Cu4Si(210) surface (P213) by r2SCAN → electron work function 4.75 eV
ZnSb2 (C2/c) by r2SCAN → net magnetization 0.00 Bohr magnetons per atom
Mn2NiGeO6(0001) surface (R3) by r2SCAN+U → specific surface energy 0.90 J/m2
Sn2CdI6 (R-3) by HSE06 → calculated band gap E_g 2.68 eV
Pd2Ba2CsSi15 (Imma) by r2SCAN → bulk modulus 76 GPa
Ag5Te4 (Pmm2) by r2SCAN, from the Fermi surface → mean free-carrier plasma frequency ω_pl 3.52 eV
VO (Cmcm) by r2SCAN → calculated band gap E_g 1.75 eV
LaNiO4 (P-1) by Boltzmann equation in r2SCAN+U (remark: without scattering by spins) → ratio of the largest to the smallest principal lattice thermal conductivity at room temperature in r2SCAN with a Hubbard U correction 2, smallest principal value of the r2SCAN+U lattice thermal conductivity tensor at room temperature 5.07 W m-1 K-1, orientation-averaged phonon thermal conductivity at room temperature from r²SCAN+U Boltzmann transport calculations 7.17 W m-1 K-1
wurtzite-derived Mg2SbN3 by r2SCAN → volume per atom 13.5 A^3/atom
Cu2SrBaAs2(01-12) surface (P-3m1) by r2SCAN → electron work function 2.94 eV
SiF (P-3m1) by r2SCAN+rVV10 → volume per atom 18.1 A^3/atom
MgIr3O8 (Cmmm) by r2SCAN → calculated band gap E_g 0.00 eV
scacchite (MnCl2) by r2SCAN+U+rVV10 → rigidity modulus 13 GPa, Young's modulus of elasticity 33 GPa
Dy3Mg13 (Pm-3m) by PBEsol → enthalpy of formation -0.05 eV atom⁻¹
Ga3Co8Mn4Sc(100) surface (Pm-3m) by r2SCAN → specific surface energy 1.99 J/m2
Ga2Te5 (Pnnm) by HSE06 → calculated smallest direct gap 1.52 eV; vs measured: Ga2Te5 (I4/m): smallest direct gap = 1.36 eV (film, optical absorption corrected for scattering)
Si3As(001) surface (C2/m) by r2SCAN → specific surface energy 0.72 J/m2
TaAg3Te4 (P-43m), temperature: 600, bands: hse06, carriers: electrons, doping: 19 by r2SCAN's bands fitted to HSE06's (with spin-orbit coupling) → energy gap E_g of the band structure used, at the HSE06+SOC level 1.75 eV
SrIn2AsP (P-3m1) by r2SCAN+rVV10 → net magnetization 0.00 Bohr magnetons per atom
Lu4GeAs3 (Pm-3m) by r2SCAN → ρ_calc 9.02 g/cc, energy above the lowest-energy combination of other phases 58 meV atom⁻¹, cohesive energy E_c 5.16 eV atom⁻¹, density of states at the Fermi level 0.25 per eV per atom
Ga3Zn (Cm), spin-orbit: if heavy by r2SCAN → logarithmic average phonon frequency ω_log in r2SCAN, including any spin-orbit correction 12.3 meV, clean-limit λ_L (r2SCAN, SOC-corrected where applicable) 39 nm, coherence length ξ of the defect-free superconductor from r2SCAN, with any correction for spin-orbit interaction 935 nm, product λ⟨ω²⟩ of EPC constant and mean square phonon frequency in r2SCAN, with any SOC correction 128 meV²
Ru3OsGa4Al4 (C2) by r2SCAN → calculated smallest direct gap 1.17 eV
gamma-CuI (F-43m) by r2SCAN+rVV10 → ρ_calc 5.91 g/cc, energy above the lowest-energy combination of other phases 26 meV atom⁻¹, cohesive energy E_c 2.96 eV atom⁻¹; vs measured: density = 5.63 g/cm³ (marshite), cohesive energy = 124.6 kcal/mol (298 K)
AuFeO2 (R-3m) by HSE06, on the structure from r2SCAN+U, of the electrons alone, at long wavelengths → index of refraction calculated with HSE06 2.933, HSE06 birefringence 0.334